{"formula": "ilmenite-type lithium metaarsenate", "sg": "R3̄, #148", "case": "Ge on the As site, 1 in 8", "xc": "DFT-LDA", "lattice constant a [Å]": 4.820, "lattice constant c [Å]": 13.82, "mean distance from the doped site to its 6 nearest neighbours [Å]": 1.888, "change in volume per atom [%]": 0.131}
{"formula": "Hf₃Sb₂S₃", "sg": "P6̄2m, #189", "case": "(101̄0) surface plane, 12.5 Å film", "xc": "DFT (PBE)", "work function [eV]": 4.3}
{"formula": "Cu3BiSe2O8Cl", "sg": "Pmmn", "case": "neutral Cu vacancy (site 1 of 2), 30-atom cell", "xc": "SCAN", "net spin moment of the cell [μB]": 3, "largest spin moment on one atom [μB]": 0.674}
{"formula": "Sr₂ZrTiO₆", "sg": "I4/m, #87", "case": "(1 0 0) surface plane, 11.2 Å film", "xc": "DFT (PBEsol)", "ionization potential [eV]": 6.2}
{"formula": "SnS₂ (tin disulfide)", "sg": "I4₁/amd, #141", "case": "P on the S site, 1 in 16", "xc": "HSE06 hybrid DFT", "remark": "doubtful", "calculated widest gap near the Fermi level [eV]": 0.499, "experimental value": "undoped SnS2 (2H): band gap = 2.18 eV"}
{"formula": "YIn2GaN4", "sg": "Cm", "case": "neutral Ga-on-Y antisite, 32-atom cell, from the pure elements", "xc": "DFT-LDA", "remark": "doubtful: it includes the strain energy of another functional's geometry", "defect formation energy [eV]": 2.4}
{"formula": "Al₆As₅P", "sg": "P31m, #157", "case": "(101̄0) surface plane, 6.0 Å film", "xc": "SCAN", "calculated smallest direct gap [eV]": 1.583}
{"formula": "ZnNi3O4", "sg": "R-3m", "case": "Al substituting for Ni, 1 in 12", "xc": "r2SCAN meta-GGA", "remark": "doubtful: it includes the strain energy of another functional's geometry", "substitution energy [eV]": -2.8}
{"formula": "hexagonal InGaO3", "sg": "P63/mmc", "case": "(10-10) surface, 8.6 Å film", "xc": "PBEsol+D3(BJ)", "electron affinity [eV]": 5.1}
{"formula": "SnO2", "sg": "P3221", "case": "(0001) surface, 12.8 Å film", "xc": "HSE06@PBE", "calculated smallest direct gap [eV]": 2.986, "experimental value": "SnO2 (P42/mnm): band gap = 3.5 eV (n-type electrode)"}
{"formula": "MnZnO₂", "sg": "P6̄m2, #187", "case": "(112̄0) surface plane, 7.1 Å film", "xc": "WC", "remark": "not the ground state", "net moment [μB per atom]": 1.2}
{"formula": "monoclinic lithium sulfate", "case": "(0 0 1) surface plane, 7.9 Å film", "xc": "DFT (PBE)", "surface energy [J/m²]": 0.3}
{"formula": "FePS₃ (iron phosphorus trisulfide)", "case": "2D form", "xc": "HSEsol", "calculated widest gap near the Fermi level [eV]": 2.411, "calculated gap between filled and empty levels [eV]": 2.411}
{"formula": "ilmenite zinc metastannate", "case": "neutral Zn vacancy, 40-atom cell", "xc": "DFT-LDA", "calculated widest gap near the Fermi level [eV]": 1.365, "calculated gap between filled and empty levels [eV]": 0.000, "experimental value": "undoped ZnSnO3 (R-3): optical gap = 3.7 eV (at an unstated temperature, by optical absorption)"}
{"formula": "InGaZnO₄ (IGZO)", "sg": "R3m, #160", "case": "Al on the Ga site, 1 in 4", "xc": "DFT (PBE)", "lattice constant a [Å]": 3.344, "lattice constant c [Å]": 26.10, "mean distance from the doped site to its 5 nearest neighbours [Å]": 1.892, "change in volume per atom [%]": -1.188}
{"formula": "GaBAsSb", "sg": "R3m, #160", "case": "(112̄0) surface plane, 5.8 Å film", "xc": "DFT (PBEsol)", "work function [eV]": 5.0}
{"formula": "1T-PtSSe", "case": "2D form, 1 layer", "xc": "PBE+D3(BJ)", "cleavage energy [J/m²]": 0.6}
{"formula": "NaNbO₃ (sodium niobate)", "sg": "R3c, #161", "xc": "WC", "energy of formation [eV per atom]": -2.6, "experimental value": "NaNbO3 (Pbcm): formation enthalpy = -1315.9 kJ/mol (298 K)"}
{"formula": "SnGeS₂TeSe", "case": "2D form", "xc": "HSE06 hybrid DFT", "remark": "doubtful: this k-mesh is coarse for a metal", "work function [eV]": 5.4}
{"formula": "Sn₂Si", "sg": "Imma, #74", "case": "Al on the Sn site (next to 4 Sn), 1 in 20", "xc": "r2SCAN meta-GGA", "lattice constant a [Å]": 4.246, "lattice constant b [Å]": 4.373, "lattice constant c [Å]": 18.87, "mean distance from the doped site to its 4 nearest neighbours [Å]": 2.638, "change in volume per atom [%]": -1.416}
{"formula": "TaVTe₄Se₄", "sg": "P2, #3", "xc": "DFT (PBE)", "volume [Å³ per atom]": 26}
{"formula": "Si₃C", "sg": "R3m, #160", "xc": "DFT (PBEsol)", "density of states within about 0.2 eV of the Fermi level [states/eV per atom]": 0.223, "mean Fermi velocity [10⁵ m/s]": 8.120}
{"formula": "InGaAl₂O₆", "sg": "Cm, #8", "case": "neutral Al vacancy (6-fold site), 30-atom cell, from the pure elements", "xc": "DFT (PBEsol)", "defect formation energy [eV]": 12.2}
{"formula": "MnCoP", "sg": "Pnma, #62", "case": "(0 1 0) surface plane, 6.8 Å film", "xc": "DFT (PBEsol)", "mean distance to the nearest neighbour [Å]": 2.220, "distance between the film's outermost nuclei [Å]": 5.226, "shortest distance between two atoms [Å]": 2.144}